Simulation summary

formula	symmetry	system	functional	remark	top optical phonon [cm-1]	experiment
YAlF6	Fm-3m	-3% biaxial strain in the (001) plane	BLYP	without LO-TO splitting	691	-
Cs2Pd3Se4	Fmmm	-	GGA-PBEsol	without LO-TO splitting	255	-
TaMo3CN3	P3m1	-	SevenNet-0 (machine-learned potential)	without LO-TO splitting	722	-
AlB2	P6/mmm	uniaxial strain ε = -1.2% along [11-20]	GGA-PBEsol	without LO-TO splitting	1018	unstrained AlB2 (hexagonal AlB2-type, P6/mmm): highest zone-centre phonon = 980 cm⁻¹ (Raman scattering)
LaTaO4	I41/amd	-	PET-OMat-S (machine-learned potential)	without LO-TO splitting	873	LaTaO4 (P21/c): highest zone-centre phonon = 832 cm⁻¹ (polycrystal, 97.5% dense, infrared reflectivity fit)
LaNiPdAs2	I-4m2	-	r²SCAN	without LO-TO splitting	224	-
RhIn2	Cmc21	+3% uniaxial strain along [001]	MACE-MPA-0 (machine-learned potential)	without LO-TO splitting	192	-
CaAgAsO4	Cmcm	-	GGA-PBEsol	without LO-TO splitting	820	-